DFT results

Compound & Symmetry & Case & Method & Theoretical smallest direct gap [eV] & experiment \\
\hline
3C-CSi & - & - & HSE06 & 5.753 & smallest direct gap = 6.0 eV (cubic, 300 K) \\
In$_2$GaAlSb$_4$ & P$\bar{4}$2m & - & B3LYP & 1.160 & - \\
GaP & F$\bar{4}$3m & using the GaAs cell parameters & HSE06@PBE & 1.658 & unstrained GaP (F-43m): smallest direct gap = 2.78 eV (E0 end point of the alloy series) \\
chalcopyrite NaPN2 & I-42d & +4.5% biaxial strain in the (001) plane, other dimensions held & HSE06@PBE & 5.702 & - \\
NaCl-type CaSe & - & - & HSE06@PBE & 4.118 & smallest direct gap = 4.9 eV (NaCl type, single crystal, 2 K, direct gap at X point) \\
GaN$_2$Y & P$\bar{4}$m2 & - & LDA & 1.744 & - \\
AlInO$_3$ & R3m & -1.5% equibiaxial strain in (0001), other strain components zero & rev-vdW-DF2 & 2.623 & - \\
chalcopyrite AlAs$_2$Ga & I$\bar{4}$2d & - & HSE03 & 1.935 & - \\
CdS & P6$_3$/mmc & - & r²SCANh & 1.958 & CdS (P63mc): band gap = 2.4 eV (bulk) \\
T2-Al$_2$C$_2$Mg & - & under biaxial strain of +0.8% in the (11$\bar{2}$0) plane & HSE06 & 3.944 & - \\
Mg$_2$Si & Fm$\bar{3}$m & +0.8% uniaxial deformation along [111] & mBJ & 2.316 & unstrained Mg2Si (Fm-3m): smallest direct gap = 2.17 eV \\
fluorite-type F$_2$Sr & - & -2.4% equibiaxial strain in (001), other strain components zero & AM05 & 7.406 & - \\
wurtzite CdTe & P6$_3$mc & at a pressure of 1.5 GPa & r2SCAN & 1.315 & CdTe (P63mc): band gap = 1.47 eV (film, UV-Vis absorption) \\
GaIn$_2$P$_3$ & P3m1 & - & HSE03 & 1.262 & - \\
AlH$_3$ & R$\bar{3}$c & - & GW (G0W0@PBE) & 4.709 & optical gap = 3.72 eV (powder, UV-vis diffuse reflectance absorption edge) \\
HgNa$_2$S$_2$ & I4/mmm & - & HSE06@PBE & 2.764 & - \\